First-principles data

We ran r2SCAN on rocksalt FRb (Fm-3m, cubic) (r2SCAN-D4 optimized structure) and found that its electronic permittivity is 2.04. Experiment gives it an electronic permittivity of 1.9 (NaCl type, infrared reflectivity oscillator fit). We ran r2SCANh on Bi12GeO20 (I23, cubic) and found that its elastic constant C33 is 131 GPa, its elastic constant C44 is 24.7 GPa and its elastic constant C66 is 24.7 GPa. Experiment gives it a C44 of 25.5 GPa (single crystal, constant electric field). We ran r2SCAN on L10 FePt and found that its spin moment of Fe is 3.31 μB. In the lab, it shows an ordered moment of 2.8 μB (for Fe, by neutron diffraction, on a bulk sample). We ran PET-OMat, Reuss's bound at 300 K, on a structure that the potential relaxed and DFT didn't on LuMnO3 (P6_3cm, hexagonal) and found that its bulk modulus is 150 GPa. We ran optB88-vdW on CrP4 (C2/c) and found that its formation energy is -0.3 eV per atom. When FeGe3K2Se8 (P2_1, monoclinic) is calculated with BLYP (remark: it relaxed far from the starting structure), the formation energy is -0.6 eV per atom. When B2CNi2Y (I4/mmm, tetragonal) is calculated with HSE06, the bulk modulus is 194 GPa. Experiment gives it a bulk modulus of 200 GPa (298 K, compression under pressure). We ran PBE on C8Rb (Fddd, orthorhombic) and found that its volume is 14 Å³ per atom.